DFT results

Task: estimate the SevenNet-l3i5 (machine-learned potential) result for Cr2In (No. 139).
Answer: mean atomic volume 14 Å³/atom

Q: What does DFT (PBEsol) give for wurtzite HgSe?
A: The mean atomic volume is 29 Å³/atom.
In the lab, HgSe (F-43m) shows a volume of 28.07 Å³/atom (diffraction).